## Lu2ZnS4 (Fd-3m), on the lattice of Lu2CdS4
MACE-MPA-0 (machine-learned potential) results
shear modulus (Hill average): 28.92 GPa
Young's modulus (Hill average): 71.96 GPa
elastic constant C11: 79.80 GPa
elastic constant C12: 30.40 GPa
elastic constant C44: 32.13 GPa
Poisson's ratio (Hill average): 0.244

## Ga$_2$AlSb$_2$As (P3m1)
PET-OMat-S (machine-learned potential) results
shear modulus (Hill average): 31.28 GPa
Young's modulus (Hill average): 77.70 GPa
elastic constant C11: 97.29 GPa
elastic constant C12: 29.88 GPa
elastic constant C13: 22.92 GPa
elastic constant C33: 105.6 GPa

## wurtzite GaN (P6$_3$mc)
GFN1-xTB (tight binding) results
shear modulus (Hill average): 52.91 GPa
Young's modulus (Hill average): 134.4 GPa
elastic constant C11: 175.4 GPa
elastic constant C12: 64.32 GPa
elastic constant C13: 49.33 GPa
elastic constant C33: 201.1 GPa
expt.: shear modulus = 123 GPa (isotropic average of measured elastic constants), Young's modulus = 294 GPa, C11 = 390 GPa (wurtzite), C12 = 145 GPa (single crystal, 300 K), C13 = 106 GPa (single crystal, 300 K), C33 = 398 GPa (wurtzite, single crystal, bulk)

## rock salt CdTe (Fm$\bar{3}$m)
MACE-MPA-0 (machine-learned potential) results
shear modulus (Hill average): 18.99 GPa
Young's modulus (Hill average): 49.82 GPa
energy relative to the wurtzite structure: 179.9 meV/atom
Poisson's ratio (Hill average): 0.312
longitudinal speed of sound in a polycrystal: 3.180 km/s
transverse speed of sound in a polycrystal: 1.662 km/s
expt.: CdTe (F-43m): shear modulus = 14 GPa (polycrystal, 298 K), Young's modulus = 35.9 GPa (ceramic, 298 K, hot pressed), Poisson's ratio = 0.4; CdTe (zincblende, F-43m): longitudinal speed of sound = 3.35 km/s, transverse speed of sound = 1.7 km/s (300 K)

## GdGa2AlO6 (Cm)
SevenNet-l3i5 (machine-learned potential) results
shear modulus (Hill average): 51.69 GPa
Young's modulus (Hill average): 136.3 GPa
Poisson's ratio (Hill average): 0.319
longitudinal speed of sound in a polycrystal: 5.862 km/s
transverse speed of sound in a polycrystal: 3.022 km/s
elastic Debye temperature: 436.3 K

## InAlSb2 (P3m1)
PET-OMAD-S (machine-learned potential) results
shear modulus (Hill average): 22.09 GPa
Young's modulus (Hill average): 57.14 GPa
elastic constant C11: 75.37 GPa
elastic constant C12: 33.24 GPa
elastic constant C13: 26.91 GPa
elastic constant C33: 90.24 GPa

## ordered Sn$_{0.25}$Si$_{0.75}$O$_2$ (C2)
rigid-ion Morse (force field) results
shear modulus (Hill average): 21.63 GPa
Young's modulus (Hill average): 37.64 GPa
Poisson's ratio (Hill average): -0.130
longitudinal speed of sound in a polycrystal: 3.537 km/s
transverse speed of sound in a polycrystal: 2.641 km/s
elastic Debye temperature: 344.4 K

## ZnGeN$_2$ (R3m)
PET-MAD-S 1.6+D3(BJ) (machine-learned potential) results
shear modulus (Hill average): 89.60 GPa
Young's modulus (Hill average): 227.7 GPa
elastic constant C11: 311.9 GPa
elastic constant C12: 111.7 GPa
elastic constant C13: 75.18 GPa
elastic constant C33: 341.1 GPa

## pyrite-type TiO$_2$
DFT-PBEsol results
shear modulus (Hill average): 107.0 GPa
Young's modulus (Hill average): 282.3 GPa
elastic constant C11: 430.4 GPa
elastic constant C12: 175.7 GPa
elastic constant C44: 95.21 GPa
expt.: TiO2 (rutile, P42/mnm): shear modulus = 112.4 GPa (298 K, isotropic average), Young's modulus = 283 GPa (ceramic)

## PbBiO$_2$Cl (Cmcm)
PET-MAD-S 1.6 (machine-learned potential) results
shear modulus (Hill average): 21.39 GPa
Young's modulus (Hill average): 55.55 GPa

## SrZrAl$_8$ (C2/m)
PET-OMat-S (machine-learned potential) results
shear modulus (Hill average): 28.37 GPa
Young's modulus (Hill average): 74.22 GPa
Poisson's ratio (Hill average): 0.308
longitudinal speed of sound in a polycrystal: 5.609 km/s
transverse speed of sound in a polycrystal: 2.955 km/s
elastic Debye temperature: 361.4 K

## In2AlP3 (I-4m2)
MACE-MPA-0 (machine-learned potential) results
shear modulus (Hill average): 35.19 GPa
Young's modulus (Hill average): 91.90 GPa
elastic constant C11: 136.0 GPa
elastic constant C12: 35.19 GPa
elastic constant C13: 64.10 GPa
elastic constant C33: 110.9 GPa

## bcc Li, initial structure: BCC
PET-OMat-S (machine-learned potential) results
shear modulus (Hill average): 3.77 GPa
Young's modulus (Hill average): 10.32 GPa
elastic constant C11: 13.96 GPa
elastic constant C12: 12.72 GPa
elastic constant C44: 9.79 GPa
Poisson's ratio (Hill average): 0.369
expt.: shear modulus = 4.23 GPa (bcc), Young's modulus = 11.5 GPa (bcc), C11 = 13.5 GPa (bcc, 298 K), C12 = 11.4 GPa (300 K), C44 = 8.78 GPa (bcc, single crystal, 298 K), Poisson's ratio = 0.359 (bcc)

## K$_2$BiNbO$_6$ (Fm$\bar{3}$m)
DFT-PBE results
shear modulus (Hill average): 86.35 GPa
Young's modulus (Hill average): 199.4 GPa
elastic constant C11: 259.7 GPa
elastic constant C12: 14.39 GPa
elastic constant C44: 68.06 GPa

## ScNbInC (P$\bar{6}$m2)
PET-OMat-S (machine-learned potential) results
shear modulus (Hill average): 69.32 GPa
Young's modulus (Hill average): 171.0 GPa
elastic constant C11: 218.9 GPa
elastic constant C12: 69.51 GPa
elastic constant C13: 44.95 GPa
elastic constant C33: 208.0 GPa

## ordered Cs$_3$Cd$_{0.5}$Zn$_{0.5}$Br$_5$ (I$\bar{4}$2m)
PET-OMAD-S (machine-learned potential) results
shear modulus (Hill average): 6.16 GPa
Young's modulus (Hill average): 15.57 GPa
elastic constant C11: 15.78 GPa
elastic constant C12: 6.95 GPa
elastic constant C13: 9.18 GPa
elastic constant C33: 17.72 GPa